First-principles data

r²SCAN predicts that SrCo₃Rh₄O₁₂ (#204) has a maximum spin magnetic moment on a single atom of 1.820 Bohr magnetons. HSE03 gives Ba₂FeNbO₆ (#123) ([001] axis strained uniaxially by +3.6%) (remark: not the ground state) a maximum spin magnetic moment on a single atom of 4.223 Bohr magnetons. RPBE gives spinel CdCr2Se4 (Fd-3m) a maximum spin magnetic moment on a single atom of 2.835 Bohr magnetons. LAK gives Cs₂VPbBr₆ (#225) a maximum spin magnetic moment on a single atom of 2.640 Bohr magnetons. Experiment gives unstrained BiFeO3 (rhombohedrally distorted perovskite, R3c) an ordered moment of 4.11 μB (single crystal, for Fe). r²SCAN predicts that rhombohedral BiFeO₃ (#161) ([0001] axis strained uniaxially by +2%) (remark: not the ground state) has a maximum spin magnetic moment on a single atom of 4.126 Bohr magnetons, a strain energy Es of 1.694 meV per atom and a longitudinal stress in uniaxial tension (+) or compression (−) of 2.442 GPa. GGA-PBEsol gives MnZnS2 (P-3m1) (on the lattice of MnZnSe2) a maximum spin magnetic moment on a single atom of 4.224 Bohr magnetons. r²SCAN predicts that Cu4FeF7 (F-43m) has a maximum spin magnetic moment on a single atom of 4.120 Bohr magnetons. PBE+U predicts that Gd₂PtB₁₀ (#55) has a maximum spin magnetic moment on a single atom of 6.880 Bohr magnetons.